## GePb<sub>3</sub> (space group Pmmn)
DFT-PBEsol results
volume: 35.9 Å³ per atom

## PtNiAl<sub>2</sub> (space group Pm-3m)
PET-OMat-S (machine-learned potential) results
volume: 13.4 Å³ per atom

## HfMo<sub>2</sub>S<sub>8</sub> (space group P-3m1)
rVV10 results
volume: 25.5 Å³ per atom

## MgZn<sub>2</sub>InGaO<sub>6</sub> (space group Pm)
PET-OMat-S (machine-learned potential) results
volume: 12.4 Å³ per atom

## Y<sub>4</sub>Ir<sub>7</sub>Si<sub>6</sub> (space group Im-3m)
DFT-r2SCAN results
volume: 16.6 Å³ per atom

## Hf<sub>5</sub>Sb<sub>4</sub> (space group P6<sub>3</sub>/mcm)
DFT-PBEsol results
volume: 21.1 Å³ per atom

## Ni2CoAgIn2 (space group Amm2, No. 38)
DFT-PBEsol results
volume: 16.8 Å³ per atom

## Hf<sub>3</sub>NbRu<sub>3</sub>Co (space group Amm2)
DFT-r2SCAN results
volume: 16.3 Å³ per atom

## MoTa2SnSe8 (space group P2/m)
r²SCAN+rVV10 results
volume: 23.1 Å³ per atom

## SrZrTeO<sub>6</sub> (space group P312), P = 9 GPa
DFT-HSE06 results
volume: 13.6 Å³ per atom

## Na<sub>3</sub>MnO<sub>4</sub> (space group I-42m)
DFT-PBEsol results
volume: 13.6 Å³ per atom

## PdPt3Si4 (space group Pm)
DFT-r2SCAN results
volume: 15.0 Å³ per atom

## C<sub>16</sub>H<sub>4</sub>Cl<sub>4</sub>P<sub>4</sub> (space group P-1)
rVV10 results
volume: 14.5 Å³ per atom

## Nb2GaSi (space group P63/mmc)
DFT-PBEsol results
volume: 17.3 Å³ per atom

## Co<sub>2</sub>NiGe (space group P4/mmm)
DFT-PBEsol results
remark: doubtful: it relaxed to a cell whose proportions differ from the given one's by over 8%
volume: 10.9 Å³ per atom

## WZn<sub>12</sub> (space group Im-3)
r²SCAN+rVV10 results
volume: 15.0 Å³ per atom

## Ba<sub>2</sub>Y<sub>2</sub>Sn<sub>2</sub>O (space group I4/mmm)
DFT (LDA) results
volume: 28.4 Å³ per atom

## SrLa2Pd9 (space group R-3m), at 12 GPa
PET-MAD-S 1.6 (machine-learned potential) results
volume: 17.7 Å³ per atom

## BaCaMg<sub>4</sub>P<sub>4</sub> (space group Cmme)
PET-MAD-S 1.6 (machine-learned potential) results
volume: 22.8 Å³ per atom

## ZrTaAl (space group P6<sub>3</sub>/mmc)
EAM (force field) results
volume: 20.1 Å³ per atom

## Zr<sub>3</sub>S<sub>5</sub>Se (space group R3)
rev-vdW-DF2 results
volume: 22.9 Å³ per atom

## NpSi<sub>3</sub> (space group P4/mmm)
DFT-HSE06 results
volume: 16.8 Å³ per atom

## CdPtSn (space group F-43m)
rVV10 results
volume: 23.2 Å³ per atom

## TaMo<sub>3</sub>Rh<sub>2</sub>Co<sub>2</sub> (space group Fmm2)
DFT-PBEsol results
volume: 13.7 Å³ per atom

## LiNbO3-type lithium tantalate, uniaxial [1-100] strain of +1%
DFT-r2SCAN results
volume: 10.6 Å³ per atom
expt.: unstrained LiTaO3 (R3c): volume = 10.57 Å³/atom (293 K, diffraction)

## Y<sub>4</sub>Co<sub>3</sub>Zn (space group Pmm2)
DFT-r2SCAN results
remark: doubtful: it relaxed to a cell whose proportions differ from the given one's by over 8%
volume: 21.7 Å³ per atom

## Ti<sub>4</sub>Mn<sub>3</sub>Fe (space group I4/mmm), uniaxial [001] strain of -1.6%
DFT-r2SCAN results
volume: 12.8 Å³ per atom

## CeCoNiBi<sub>2</sub> (space group P4/nmm)
SevenNet-l3i5 (machine-learned potential) results
volume: 21.7 Å³ per atom

## InAl5P3Sb3 (space group P3m1)
DFT-PBEsol results
volume: 25.4 Å³ per atom

## guanajuatite (bismuth selenide), biaxially strained by -0.75% in the (001) plane
MACE-MPA-0 (machine-learned potential) results
volume: 29.8 Å³ per atom
expt.: unstrained Bi2Se3 (Pnma): volume = 28.11 Å³/atom (diffraction)

## wurtzite lithium bromide, P = 1.5 GPa
PET-OMat-S (machine-learned potential) results
volume: 23.9 Å³ per atom
expt.: LiBr (Fm-3m) at ambient pressure: volume = 20.81 Å³/atom (diffraction)

## titanium monosilicide (space group Pm-3m)
MS2 results
volume: 14.9 Å³ per atom